BP (F-43m), in the BAs lattice by DFT (LDA) => ε(0) 9.4 [measured: unstrained BP (F-43m): static permittivity = 11]
Sr3Nb2ZrO9 (P-3m1) by DFT-PBEsol => formation energy from the elements -3.09 eV/atom